Calculated properties

compound & space group & system & measured & functional & remark & result \\
\hline
BrF₂Sb & Pca2₁, No. 29 & - & - & DFT-r2SCAN & - & total magnetic moment per atom 0.00 μ_B/atom \\
CaGdTiNbO7 & Imma & - & - & DFT-r2SCAN & - & volume per atom 12.4 Å³/atom \\
C₁₂H₁₄BN & P1, No. 1 & - & - & r2SCAN+D4 & - & crystal density 1.17 g/cm^3; formation energy ΔE_cp relative to the most competing phases 301 meV atom⁻¹ \\
Ba₂O₆SbSn(110) surface & I4/mmm, No. 139 & - & - & r2SCAN+rVV10 & - & E_surf 1.01 J/m^2 \\
HgBe4Te4S & R3m & - & - & DFT-r2SCAN & - & crystal density 5.58 g/cm^3; formation energy ΔE_cp relative to the most competing phases 114 meV atom⁻¹; cohesive energy E_c 3.22 eV per atom \\
Cu₂ScO₄ (copper scandium oxide) & C2/c, No. 15 & - & - & r2SCAN+U & - & computed direct gap E_g^dir 0.94 eV \\
h-MgO & P6₃/mmc, No. 194 & spin-unpolarized & MgO (Fm-3m): volume 9.35 Å³/atom (300 K, diffraction) & DFT-r2SCAN & - & volume per atom 11.0 Å³/atom \\
half-Heusler AsLiZn & - & - & density 4.58 g/cm³ (zincblende) & DFT-r2SCAN & - & crystal density 4.75 g/cm^3; formation energy ΔE_cp relative to the most competing phases -123 meV atom⁻¹; cohesive energy E_c 2.60 eV per atom \\
YMo2SbO9 & C2/c & - & - & HSE06, with r2SCAN's spin-orbit correction & - & computed photodiode E_g 4.22 eV \\
Ra2ErPaO6 & C2/m & - & - & DFT-HSE06 & 4f levels left out & computed bandgap energy 5.44 eV \\
La₂Pd₂O₅ (lanthanum palladium oxide) & P4₂/m, No. 84 & - & density 7.555 g/cm³ (powder, X-ray) & DFT-HSE06 & - & computed direct gap E_g^dir 3.01 eV; crystal density 7.54 g/cm^3; formation energy ΔE_cp relative to the most competing phases -56 meV atom⁻¹ \\
ZnAl₂S₄ (zinc aluminum sulfide) & Fd3̄m, No. 227 & - & - & r2SCAN with the gap of HSE06, with independent particles & - & 532 nm k value of the film 0.00; 532 nm refractive index (RI) of the film 2.51 \\
Ba(IO₃)₂·H₂O & P1̄, No. 2 & - & - & DD-r2SCANH with spin-orbit coupling & - & E_g^dir − E_g (DD-r2SCANH) 0.07 eV \\
GdBiFe₂O₆ (gadolinium bismuth iron oxide) & Pmn2₁, No. 31 & - & - & DFT-HSE06 & - & E_form -2.04 eV per atom \\
LaHgGaTiO6 & Pc & - & - & r2SCANh, of the electrons alone, at long wavelengths & - & real part of the refractive index 2.312; refractive index anisotropy (Δn) 0.063 \\
Y₄Pt₄O₁₃ (yttrium platinum oxide) & Imm2, No. 44 & - & - & DFT-r2SCAN & - & computed direct gap E_g^dir 0.94 eV \\